Pb2FeTaO6 (Pmm2), +1% uniaxial strain along [001] by HSE (remark: not the ground state) -> largest on-site spin moment 4.216 μB [expt.: unstrained Pb2FeTaO6 (alloy, R3m): ordered moment = 3.08 μB (for Fe, 10 K, neutron powder diffraction)]
AlNi5 (Cmmm) by optPBE-vdW -> total magnetic moment per atom 0.2 Bohr magnetons per atom
Hf2CSb (P6_3/mmc) by HSE -> calculated bandgap 0.0 eV
C4H12Br4FeAs (F-43m), P = 2 GPa by PET-OMat-S+D3(BJ) (machine-learned potential) -> average volume per atom 13 A^3/atom
Mg3LaY2Ag3 (Amm2) by GGA-PBEsol -> electronic DOS in a window of about ±0.2 eV centered on the Fermi energy 0.857 states/eV per atom
Mn5HgS4Se2 (P3m1) by SevenNet-0 (machine-learned potential) -> minimum optical phonon frequency ω_min at the Γ point (imaginary modes negative) 11.96 1/cm
C3H9ClSi (P21/m) by HSE06+D3 (remark: doubtful) -> direction-averaged hole mass mh (harmonic mean) 2.144 m_0
Sr2CoVO6 (Fm-3m) by HSE12 -> calculated bandgap 3.2 eV